DFT results

Crystal & Space group & System & Functional & Remark & Result & lab value \\
\hline
HgMnS$_2$ & P$\bar{4}$m2 & - & r2SCAN+rVV10 & - & hole effective mass in the heaviest direction 3.10 m_e; energy separation to the next band at the valence band maximum 0.27 eV; minimum energy separation to the next conduction band for states near the CBM 1.58 eV; smallest separation ΔE$_{min}$ to the next band for near-edge hole states 0.08 eV & - \\
B$_4$FeIr & Pmm2 & - & r2SCAN & - & largest atom-resolved magnetic moment 0.88 μ_B; μ_0M_s 0.21 T; magnitude of the spin polarization at the Fermi level 25 %; energy by which FM order is favored over the best competing order 4 meV per magnetic atom & - \\
Ba(H2O2)2(O2) & C2/c & - & HSE06 & - & calculated direct band gap 5.20 eV & - \\
O$_6$SrTe$_2$ & P3 & - & r2SCAN & - & volume per atom 15 Å³ per atom & - \\
BaF$_6$Hg$_2$ & I4/mmm & - & HSE06 & - & calculated electronic band gap 3.7 eV & - \\
Sc$_2$OsAl & Fm$\bar{3}$m & - & PET-OMAD, Reuss's bound at 300 K (on a structure that the potential relaxed and DFT didn't) & - & Reuss bulk modulus at 300 K from a machine-learning interatomic potential 122 GPa & - \\
BaGa$_2$Te$_4$ & I$\bar{4}$ & - & HSE06 & - & calculated electronic band gap 2.3 eV & - \\
BeCuLi & Imma & - & PBE & - & magnetic moment 0.0 Bohr magnetons per atom & - \\
NaS$_5$ScZn$_3$ & P$\bar{3}$m1 & - & r2SCAN & - & volume per atom 20 Å³ per atom & - \\
ClI$_2$Ir & C2/m & - & r2SCAN+rVV10 & - & ρ$_{calc}$ 6.68 g cm⁻³; E$_{hull}$ (compound itself excluded from the hull) 17 meV atom⁻¹; atomization energy per atom 3.32 eV atom⁻¹ & - \\
Pb$_2$PoSe & R$\bar{3}$m & - & r2SCAN, of the electrons alone, at long wavelengths & - & linear birefringence 0.129; refractive index n 4.958 & - \\
SnV$_3$ & Cmcm & nonmagnetic calculation & r2SCAN & - & calculated electronic band gap 0.0 eV & SnV3 (A15, Pm-3n): band gap 0 eV (a metal, no gap) \\
Sn4P3 & R-3m & - & r2SCAN+rVV10 & - & ρ$_{calc}$ 5.87 g cm⁻³; atomization energy per atom 3.55 eV atom⁻¹; electronic density of states at the Fermi level N(E$_F$) 0.23 per eV per atom & density 5.87 g/cm³ (As3Sn4 type, X-ray diffraction) \\
IrNSr & P4/mmm & - & rev-vdW-DF2 & - & ρ$_{calc}$ 8.65 g cm⁻³; E$_{hull}$ (compound itself excluded from the hull) -110 meV atom⁻¹; electronic density of states at the Fermi level N(E$_F$) 0.27 per eV per atom & - \\
Be$_2$O$_8$P$_2$Pb & P2$_1$/c & - & r2SCAN+rVV10 & - & low-frequency dielectric constant 10 & - \\
B$_2$LaOs$_2$ & Fddd & - & r2SCAN+rVV10 & - & volume per atom 15 Å³ per atom & - \\
C$_2$MgNbO$_5$ & C2/m & - & r2SCAN+rVV10 & without LO-TO splitting & top zone-centre optical mode 1854 cm⁻¹ & - \\
Ca2PbF6 & Immm & - & HSE06 & without LO-TO splitting & top zone-centre optical mode 361 cm⁻¹ & - \\
C$_3$La$_2$ & I4/mmm & - & r2SCAN+rVV10 & - & magnetic moment 0.0 Bohr magnetons per atom & - \\
Ag$_2$NaSb & Cmcm & - & r2SCAN & - & formation enthalpy -0.2 eV atom⁻¹ & - \\
CsK2BiF6 & Pmmm & - & HSE06 & - & volume per atom 20 Å³ per atom & - \\
Br$_2$HK$_3$ & P$\bar{3}$m1 & - & r2SCAN+rVV10 & - & volume per atom 31 Å³ per atom & - \\
AcBiTe & P4/nmm & - & r2SCAN+D4 & - & calculated electronic band gap 0.0 eV & - \\
CdO$_6$Sb$_2$ & P$\bar{3}$1m & temperature: 300, carriers: electrons, doping: 19 & r2SCAN's bands with HSE06's correction to the gap (with spin-orbit coupling) & - & calculated SOC-corrected band gap 3.63 eV & band gap 3.48 eV (powder, diffuse reflectance) \\
BaNa$_4$Te$_2$ & R3m & - & r2SCAN+rVV10, from the optical spectrum & - & conduction-electron plasma energy 1.94 eV & - \\
RbTlBi2S4 & C2 & - & r2SCAN & - & max(m$_e$*, m$_h$*) over all directions 1.45 m_e & - \\
Rb2NaBiBr6 & Fm-3m & - & the Bethe-Salpeter equation (on r2SCAN's bands) & - & exciton singlet–triplet splitting 664.3 meV; BSE binding energy of the lowest singlet exciton 0.785 eV & - \\
Br$_4$Cl$_2$MgSn$_2$ & C2/m & - & an independent-particle absorption spectrum (r2SCAN+rVV10, shifted to G0W0's gap) & - & birefringence at 230 nm 0.439; n at 230 nm 2.74; calculated absorption onset relative to the band gap 0.42 eV & - \\
Cl$_6$Hg$_2$Sn & R$\bar{3}$ & - & r2SCAN+rVV10 & - & magnetic moment 0.0 Bohr magnetons per atom & - \\
AgMg$_2$P$_3$Sr$_2$ & P6$_3$/mmc & - & r2SCAN & - & hole effective mass in the heaviest direction 17.047 m_e; energy separation to the next band at the valence band maximum 0.00 eV; complexity factor N$_v$*K* for electrons 5.0 & - \\
CuLaO$_3$ & R$\bar{3}$c & - & r2SCAN & - & volume per atom 11 Å³ per atom & volume 11.54 Å³/atom (diffraction) \\
NaS$_7$SiY$_3$ & P6$_3$ & - & r2SCAN & - & volume per atom 20 Å³ per atom & volume 19.64 Å³/atom (diffraction) \\